{"formula": "Ge₃P₄", "sg": "P31c", "xc": "SevenNet-l3i5 (machine-learned potential)", "formation energy [eV/atom]": 0.12}
{"formula": "Cu2PBr", "sg": "P-6m2", "case": "at 4 GPa", "xc": "PBE+D3(BJ)", "V/N [Å^3/atom]": 18.6}
{"formula": "ZrSi₂N₄", "sg": "Pm", "case": "+2% uniaxial deformation along [100]", "xc": "DFT (r2SCAN)", "calculated minimum direct band gap [eV]": 2.666}
{"formula": "CdZn₂S₃ (cadmium zinc sulfide)", "sg": "Imm2", "case": "(100)-plane biaxial strain: +0.5%", "xc": "DFT-PBEsol", "E_strained − E_unstrained [meV atom⁻¹]": 0.634, "average in-plane stress (σ_xx + σ_yy)/2 (tensile > 0) [GPa]": 0.685}
{"formula": "ZnV2O6", "sg": "C2", "case": "at 10 GPa", "xc": "PET-MAD-S 1.6+D3(BJ) (machine-learned potential)", "V/N [Å^3/atom]": 10.0, "experimental value": "ZnV2O6 (C2) at ambient pressure: volume = 11.07 Å³/atom (diffraction)"}
{"formula": "VS₂ (vanadium sulfide)", "case": "freestanding sheet, in the NbS₂ lattice", "xc": "DFT-PBEsol", "largest local spin magnetic moment μ_spin [μB]": 0.709}
{"formula": "NaSbSeTe", "sg": "R3m", "xc": "DFT-PBE", "remark": "doubtful", "hole eff. mass (directional harmonic avg.) [m_e]": 0.557}
{"formula": "Ca-Ti-Fe compound CaTiFe₄", "sg": "F4̄3m", "case": "in the CaZrFe₄ lattice", "xc": "DFT-PBEsol", "remark": "doubtful", "net magnetization [Bohr magnetons per atom]": 0.93}
{"formula": "HfZrSn2Te8", "case": "sheet, -1.5% biaxial strain in its plane", "xc": "DFT (r2SCAN)", "remark": "doubtful", "work function φ [eV]": 5.12}
{"formula": "CdSSe₄", "sg": "Pmn2₁", "case": "+0.8% uniaxial deformation along [100]", "xc": "r2SCAN+D3(BJ)", "distance from selenium to the furthest atom in its first coordination sphere [Å]": 2.921, "average lateral strain [%]": -0.229}
{"formula": "Ba₂HfZrO₆ (barium hafnium zirconium oxide)", "sg": "P4/mmm", "xc": "DFT (LDA)", "calculated minimum direct band gap [eV]": 3.411}
{"formula": "TbIrSi₂ (terbium iridium silicide)", "sg": "Immm", "xc": "DFT-PBE", "formation energy [eV/atom]": -0.93}
{"formula": "Ag₃ClBr₂", "sg": "P3̄m1", "xc": "DFT (r2SCAN)", "formation energy [eV/atom]": -0.58}
{"formula": "Al-Cu compound AlCu", "sg": "P6̄m2", "xc": "DFT (r2SCAN)", "remark": "without LO-TO splitting", "maximum zone-center phonon frequency (no LO-TO splitting) [1/cm]": 316}
{"formula": "Ba₂ZrSnO₆ (barium zirconium tin oxide)", "sg": "P4/mmm", "case": "+2.4% (001) biaxial strain, out-of-plane dimension fixed", "xc": "DFT-PBEsol", "m_e* [m_e]": 0.30}
{"formula": "VCoSi (vanadium cobalt silicide)", "sg": "F4̄3m", "case": "(001)-plane biaxial strain: -3%", "xc": "DFT-PBEsol", "lowest zone-center optical phonon frequency (negative if imaginary) [1/cm]": 298.3}